Calculated properties

compound  symmetry  case  observed  functional  remark  result
SnGe9Si6  P3m1  +1% uniaxial strain along [0001]  -  GGA-PBEsol  -  calculated band gap E_g 0.00 eV
ordered MgS0.5Te0.5  P3m1, trigonal  -2% biaxial strain in the (11-20) plane  -  GGA-PBE  -  E_strain 4.236 meV/atom; mean in-plane stress σ_∥ (positive = tensile) -1.118 GPa
Mo2 W1  Fmmm, orthorhombic  -  -  PW91  -  electronic DOS in a window of about ±0.2 eV centered on the Fermi energy 0.554 states/eV per atom; ⟨v_F⟩ 7.559 10⁵ m/s
PbBr2  -  sheet  -  HSE06@PBE  -  ionization potential 7.63 eV
wurtzite MgS  P6_3mc, hexagonal  -  MgS (Fm-3m): volume 17.61 Å³/atom (diffraction)  r²SCAN  -  V/N 22.7 Å^3/atom
Sc1 Si2 V1  Pmc2_1, orthorhombic  +4.5% uniaxial strain along [001], other dimensions held  -  r²SCAN  -  electronic DOS in a window of about ±0.2 eV centered on the Fermi energy 0.372 states/eV per atom
Ag1 Cl6 Cs2 Sc1  P4/mmm, tetragonal  +1.5% biaxial strain in the (001) plane  -  SevenNet-0+D3(BJ) (machine-learned potential)  -  V/N 29.6 Å^3/atom
Ge1 Ir3 Pd3 Si2  P-6, hexagonal  -  -  r²SCAN+rVV10  doubtful: it includes the strain energy of another functional's geometry  E_f -0.48 eV atom⁻¹
Br6 Cr1 Fe1  -  freestanding sheet, -0.8% biaxial strain in its plane  -  rSCAN  not the ground state  ionization potential 6.99 eV
ordered TiSiS2Te0.5Se1.5  -  freestanding sheet  -  GGA-PBE  doubtful  electron work function 5.28 eV
LaYTe6  -  sheet, +0.75% biaxial strain in its plane  -  GGA-PBEsol  -  electron work function 4.99 eV
N2 Ta1 W1  P3m1, trigonal  -  -  GGA-PBEsol  -  E_f -0.51 eV atom⁻¹
B1 Sb2 Sc1  Pmma, orthorhombic  on the lattice of AlBSb2  -  LDA  doubtful: it relaxed to a cell whose proportions differ from the given one's by over 8%  electronic DOS in a window of about ±0.2 eV centered on the Fermi energy 0.601 states/eV per atom
B3 AlAs  -  -3% biaxial strain in the (110) plane  unstrained AlAs (F-43m): smallest direct gap 3.13 eV (Γ point)  HSE06@PBE  -  calculated min. direct gap 2.795 eV
Hf1 O4 V1  Cmmm, orthorhombic  +0.8% uniaxial strain along [100]  -  GGA-PBEsol  -  length of lattice vector a 6.580 angstrom; b lattice parameter 6.595 angstrom; lattice parameter c 3.067 angstrom; density 7.321 g/cm^3; average nearest-neighbor distance 1.957 angstrom; shortest O nearest-neighbour distance 1.927 angstrom
WMoO2S2  P-6m2  at 6 GPa  -  PBE+D3(BJ)  -  softest optical mode frequency at q = 0 (negative if unstable) 38.39 1/cm
cubic LaFeO3  Pm-3m  -  LaFeO3 (orthorhombic perovskite, Pnma): ordered moment 4.6 μB (for Fe)  PBEsol+U  -  largest single-site spin moment (m_max) 4.357 Bohr magnetons
PdS2  Pbca  -  -  r²SCAN  doubtful  electronic DOS in a window of about ±0.4 eV centered on the Fermi energy 0.171 states/eV per atom
ScGaAl2O6  R3  R3 order with 38% unlike pairs  -  SevenNet-l3i5 (machine-learned potential)  -  ΔE relative to the R3 ordered structure (100% unlike pairs) -1.653 meV/atom
ordered PbZr0.5Ti0.5O3  Pmm2, orthorhombic  -  -  rev-vdW-DF2  doubtful  hole effective mass (harmonic mean over directions) 0.530 m_0
Ge2 Sb2 Te5  P-1, triclinic  P-1 order with 61% unlike pairs  Ge2 Sb2 Te5 (layered tetradymite-like, P-3m1): formation enthalpy -96.16 kJ/mol (298 K, silver-saturated, extrapolated from 455-505 K, EMF of galvanic cells)  GGA-PBE  -  E_f -0.08 eV atom⁻¹
Cr3Si-type Mo3Pt  -  -2.4% uniaxial strain along [111]  -  GGA-PBEsol  -  electronic DOS in a window of about ±0.2 eV centered on the Fermi energy 0.988 states/eV per atom; E_strain 4.087 meV/atom; uniaxial normal stress (compression negative) -3.821 GPa
zinc blende LiCl  -  -  LiCl (Fm-3m): optical gap 8.6 eV (lowest absorption peak)  GW (G0W0 from PBEsol)  -  calculated min. direct gap 8.664 eV
rock salt TiN  Fm-3m, cubic  +1% uniaxial strain along [110], other dimensions held  -  MEAM (force field)  without LO-TO splitting  top zone-centre optical mode 548 1/cm